alpha-GdB₃O₆ by DFT-HSE06 => theoretical bandgap energy 7.27 eV
cubic Hg₃Te₂Br₂ (I2₁3) by G0W0 from HSE06 => smallest direct quasiparticle gap from G0W0 on top of HSE06 3.30 eV, Eg^dir − Eg (HSE06+G0W0) 0.10 eV [measured: band gap 2.7 eV (cubic)]
chalcopyrite CdSiAs₂ by HSE06, with r²SCAN's spin-orbit correction => theoretical cell absorber Eg 1.39 eV [measured: band gap 1.6 eV (chalcopyrite, 298 K)]
T2-MgAl₂C₂ (P-3m1) by DFT-r2SCAN => mean atomic volume 11.4 Å^3/atom [measured: volume 11.49 Å³/atom (298 K, diffraction)]
uzonite (As₄S₅) by r²SCAN+rVV10 => formation enthalpy -0.16 eV per atom
Cu6Ga5 (Cm) by DFT-r2SCAN => magnetic moment 0.00 μ_B/atom
rock-salt NdSb by DFT-r2SCAN => shear elastic modulus 36.7 GPa, Young's modulus E 91 GPa
Al4GeO8 (C2/m) by DFT-r2SCAN => shear elastic modulus 109 GPa, Young's modulus E 276 GPa